DFT results

orthorhombic MoN2Ti [Pmm2, orthorhombic], in the unit cell of CrMoN2
functional: DFT-LDA
density of states within about 0.2 eV of the Fermi level: 0.074 states/eV per atom

B2 rhodium aluminide
functional: PBEsol+SOC
remark: doubtful
density of states within about 0.2 eV of the Fermi level: 0.276 states/eV per atom
mean Fermi velocity: 4.828 10⁵ m/s

monoclinic ordered PtRuGe0.5Si1.5 [Pm, monoclinic]
functional: SCAN
remark: doubtful
density of states within about 0.2 eV of the Fermi level: 0.079 states/eV per atom

NiAs-type NiTe [P63/mmc]
functional: DFT-LDA
density of states within about 0.2 eV of the Fermi level: 0.592 states/eV per atom
mean Fermi velocity: 4.989 10⁵ m/s

hcp magnesium, hexagonal close-packed starting structure
functional: TPSS
density of states within about 0.2 eV of the Fermi level: 0.417 states/eV per atom

rock-salt zirconium nitride
functional: r2SCAN meta-GGA
density of states within about 0.2 eV of the Fermi level: 0.324 states/eV per atom
mean Fermi velocity: 10.46 10⁵ m/s
shear modulus (Hill average): 160.8 GPa
Young's modulus (Hill average): 401.0 GPa
elastic constant C11: 562.3 GPa
elastic constant C12: 115.3 GPa
lab value: shear modulus 157 GPa (cubic rocksalt), Young's modulus 510 GPa (fcc), C11 471 GPa (rock salt), C12 88 GPa (295 K, neutron scattering)

SrCuO2 [Cmcm]
functional: DFT (PBE)
density of states within about 0.2 eV of the Fermi level: 0.170 states/eV per atom

orthorhombic ReRu2Si2Y [Cmmm, orthorhombic]
functional: DFT (PBE)
density of states within about 0.2 eV of the Fermi level: 0.827 states/eV per atom

Li2MgSn [Fm-3m]
functional: DFT (PBE)
density of states within about 0.2 eV of the Fermi level: 0.236 states/eV per atom
mean Fermi velocity: 8.021 10⁵ m/s

orthorhombic Ag3Au [Pmmn, orthorhombic]
functional: DFT (PBE)
density of states within about 0.2 eV of the Fermi level: 0.241 states/eV per atom

orthorhombic Al2AuInP4 [Pmm2, orthorhombic], -0.8% strain applied along the [010] axis
functional: DFT (PBEsol)
density of states within about 0.2 eV of the Fermi level: 0.330 states/eV per atom
energy relative to the unstrained cell: 0.138 meV/atom
uniaxial stress, positive in tension: -0.481 GPa

orthorhombic ordered Zr0.5Ti0.5H [Pmmm, orthorhombic], under biaxial strain of +1% in the (010) plane
functional: LAK
density of states within about 0.2 eV of the Fermi level: 0.449 states/eV per atom
mean Fermi velocity: 3.277 10⁵ m/s

orthorhombic PbSnTe2 [Pmma, orthorhombic], ε_biax = +1% in the (001) plane, all other strains zero
functional: DFT (PBE)
remark: doubtful
density of states within about 0.2 eV of the Fermi level: 0.081 states/eV per atom

monoclinic PdS2Se4Ta2 [C2/m, monoclinic]
functional: PBE+D3(BJ)
density of states within about 0.2 eV of the Fermi level: 0.193 states/eV per atom

TiAs [P63/mmc]
functional: DFT (PBEsol)
density of states within about 0.2 eV of the Fermi level: 0.422 states/eV per atom

Ag2HgTiO4 [P-3m1]
functional: DFT (PBEsol)
density of states within about 0.2 eV of the Fermi level: 0.944 states/eV per atom